C8O4S2 (Pca21): calculated and measured properties

### Volume
| source | value | notes |
|---|---|---|
| rVV10 | 13.96 Å³/atom | calculated |
| r2SCAN+D3(BJ) | 14.1 Å³/atom | calculated |
| lab | 14.67 Å³/atom | diffraction |